{"formula": "AcCN2F", "sg": "P2_1/m", "xc": "SevenNet-0 (machine-learned potential)", "mean atomic volume [Å³/atom]": 15}
{"formula": "MnCuIn2", "sg": "P4/mmm", "xc": "HISS", "remark": "doubtful: it relaxed to a cell whose proportions differ from the given one's by over 8%", "mean atomic volume [Å³/atom]": 19}
{"formula": "Sn4NiIr", "sg": "P4/mmm", "xc": "MACE-MPA-0 (machine-learned potential)", "mean atomic volume [Å³/atom]": 21}
{"formula": "TeOSe", "sg": "P2_1/m", "xc": "MACE-MPA-0+D3(BJ) (machine-learned potential)", "mean atomic volume [Å³/atom]": 21}
{"formula": "Ga2Al3InSe5S", "sg": "Cm", "xc": "r2SCAN+D3(BJ)", "mean atomic volume [Å³/atom]": 25}
{"formula": "Al6Rh3Co2Pt", "sg": "Cmmm", "xc": "PET-OMat-S (machine-learned potential)", "mean atomic volume [Å³/atom]": 13}
{"formula": "Al8Rh5Ir", "sg": "P2/m", "xc": "PET-MAD-S 1.6 (machine-learned potential)", "mean atomic volume [Å³/atom]": 15}
{"formula": "Ni2IrHfGe2", "sg": "P4mm", "xc": "optPBE-vdW", "mean atomic volume [Å³/atom]": 15}
{"formula": "MoTa4", "sg": "I4/mmm", "xc": "r2SCAN", "mean atomic volume [Å³/atom]": 17}
{"formula": "InScS3", "sg": "Cmc2_1", "xc": "HSE06+D3", "mean atomic volume [Å³/atom]": 24}
{"formula": "NiTiSi", "sg": "F-43m", "experiment": "NiTiSi (Pnma): volume 13.19 Å³/atom (diffraction)", "xc": "MACE-MPA-0 (machine-learned potential)", "mean atomic volume [Å³/atom]": 14}
{"formula": "scheelite-type CaMoO4", "sg": "I41/a", "experiment": "volume 12.98 Å³/atom (diffraction)", "xc": "SevenNet-l3i5 (machine-learned potential)", "mean atomic volume [Å³/atom]": 14}